Computed values

Formula; Symmetry; System; lab value; Theory; Result
TaC; P63/mmc, hexagonal; started as NiAs type; TaC (Fm-3m): formation enthalpy -0.759 eV/atom (298 K); PBE; formation energy per atom -0.3 eV atom⁻¹
Ta3W3N4; P4mm, tetragonal; -0.5% uniaxial strain along [110]; -; MACE-MPA-0 (machine-learned potential); "E_strained − E_unstrained 0.414 meV atom⁻¹; uniaxial stress (tension positive) -2.245 GPa"
CsCl-type RuAl; -; -1% biaxial strain in the (001) plane; -; PBEsol; lowest optical phonon frequency at Γ (imaginary shown as negative) 327.1 cm⁻¹
orthorhombic PdS2; -; -; volume 18.99 Å³/atom (diffraction); rev-vdW-DF2; average volume per atom 19 Å³/atom
Sc2GaAlO6; P-6m2; -2% biaxial strain in the (0001) plane; -; SevenNet-l3i5 (machine-learned potential); average volume per atom 11 Å³/atom
TaWTe4; -; sheet, -1.5% biaxial strain in its plane; -; WC; calculated band-gap energy 0.0 eV
wurtzite SiGe; P63mc; -; -; SevenNet-0 (machine-learned potential); average volume per atom 22 Å³/atom
In2GaN3; P3m1, trigonal; -; -; HSE06; calculated smallest valence-to-conduction band gap at the same k-point 0.938 eV